chromium(III) telluride (space group R-3), +2.4% [0001] uniaxial strain; SevenNet-l3i5 (machine-learned potential); volume 25.6 Å³/atom; vs experiment: unstrained Cr2Te3 (P-31c): volume 24.27 Å³/atom (diffraction)
TiNiSi4 (space group P2/c), pressure: 5 GPa; GGA-PBEsol; volume 12.6 Å³/atom